First-principles data

crystal  symmetry  observed  theory  remark  result
Rh5IrGa6  Immm  -  r²SCAN  -  enthalpy of formation -0.68 eV atom⁻¹
Nb3O2Cl5  Pnnm  volume = 19.56 Å³/atom (diffraction)  r²SCAN  -  volume per atom 20.0 Å³/atom
Hf3Cu2Al3  Cmcm  -  r²SCAN  -  ε″ (interband, 3 eV) 10; ε″ (interband, 5 eV) 9.9
Ba4AgZn  P4/mmm  -  r2SCAN+rVV10  -  ε_1 at 633 nm -4.3; imaginary relative permittivity (2nk) at 633 nm 8.5
Lu2CuO4  I4/mmm  -  r2SCAN+U  -  energy above the hull (EAH) 84 meV/atom; mass per unit volume 9.65 g cm⁻³
HfTa2N  P4/nmm  -  r²SCAN  metallic, and in good metals electrons carry most of the heat  κ_e (Wiedemann–Franz, 300 K) 21 W m⁻¹ K⁻¹; B/G ratio 2.73; longitudinal speed of sound 4.69 km s⁻¹; shear-wave speed c_s 2.32 km s⁻¹; average acoustic velocity 2.61 km s⁻¹; Debye temperature T_D 314 K; theoretical minimum κ_L 0.85 W m⁻¹ K⁻¹
NiV2(NH3)2O6  Pnma  -  r2SCAN+U shifted to the HSE06 gap  -  a-axis refractive index at 589 nm 1.83; n (E ∥ b, λ = 589 nm) 2.05; n (E ∥ c, λ = 589 nm) 1.99
K2Na2SeS  P4mm  -  r2SCAN+rVV10  -  ab-plane effective electron mass 0.31 m₀; electron mass parallel to the c-axis 0.29 m₀
ZnMnGe2O6  P2_1/c  -  r2SCAN+U  -  4p orbital population per Ge atom (occupied states) 1.0; band center ε_4p − E_VBM of occupied Ge states -5.58 eV; 2p orbital population per O atom (occupied states) 5.1; band center ε_2p − E_VBM of occupied O states -3.94 eV
La3YBi3  P2_13  -  r2SCAN+rVV10  -  La 5d partial density of states at the Fermi level per eV per La atom 0.86; La 4f partial density of states at the Fermi level per eV per La atom 0.069; Y 4d partial density of states at the Fermi level per eV per Y atom 0.73; Bi 6s partial density of states at the Fermi level per eV per Bi atom 0.007; Bi 6p partial density of states at the Fermi level per eV per Bi atom 0.063
Fe3CoSi4  R3  -  r²SCAN  metallic, and in good metals electrons carry most of the heat  B/G ratio 1.85; longitudinal speed of sound 7.69 km s⁻¹; shear-wave speed c_s 4.31 km s⁻¹; average acoustic velocity 4.80 km s⁻¹; Debye temperature T_D 647 K; theoretical minimum κ_L 1.9 W m⁻¹ K⁻¹
VNi4Pt3  I4/mmm  -  r²SCAN  -  ρλ along the worst axis 14.5 ×10⁻¹⁶ Ω m²; spin polarisation of the current -3 %